monoclinic ordered ScSbS1.5Te1.5 (space group Cm) by PET-OMat-S+D3(BJ) (machine-learned potential) => lowest optical phonon frequency at Γ (imaginary shown as negative) 44.40 cm⁻¹
orthorhombic MnTi2O4 (space group Imm2) by LDA => V/N 10.5 Å³/atom
hcp Ni (space group P63/mmc) by LDA => lowest optical phonon frequency at Γ (imaginary shown as negative) 146.0 cm⁻¹
orthorhombic ordered Sn0.5Si1.5GeC (space group Cmm2) by rev-vdW-DF2 => near-Fermi-level density of states (DOS, window half-width ≈ 0.2 eV) 0.206 states/eV per atom
hexagonal ordered Ta0.5Nb0.5N (space group P-6m2), +3% biaxial strain in the (0001) plane by PET-MAD-S 1.6 (machine-learned potential) => total energy per atom referenced to zero strain 35.93 meV/atom, average in-plane stress (σxx + σyy)/2 (tensile > 0) 17.64 GPa
tetragonal NiSi2 (space group I4/mcm), +2.4% biaxial strain in the (001) plane by LDA => V/N 12.3 Å³/atom [experiment: unstrained NiSi2 (Fm-3m): volume = 13.17 Å³/atom (diffraction)]
rhombohedral LiSbTe2 (space group R3m) by PBE => V/N 36.9 Å³/atom
rhombohedral HgPbO3 (space group R32), +2% biaxial strain in the (0001) plane, other dimensions held by PET-OMAD-S (machine-learned potential) => total energy per atom referenced to zero strain 10.61 meV/atom, average in-plane stress (σxx + σyy)/2 (tensile > 0) 5.589 GPa
tetragonal Ti2TaRu3 (space group P4/mmm) by PET-OMAD-S (machine-learned potential) (remark: without LO-TO splitting) => highest phonon wavenumber at q = 0 (without LO–TO splitting) 331 cm⁻¹
InS, two-dimensional (2D) nanosheet by PBEsol => electron affinity χ 4.52 eV
Nb2O5 (space group I4/mmm) by r2SCAN (remark: doubtful: it includes the strain energy of another functional's geometry) => energy relative to the Pmmn phase 156.0 meV/atom
monoclinic TiSiO4 (space group P2) by rigid-ion Morse (force field) => V/N 15.5 Å³/atom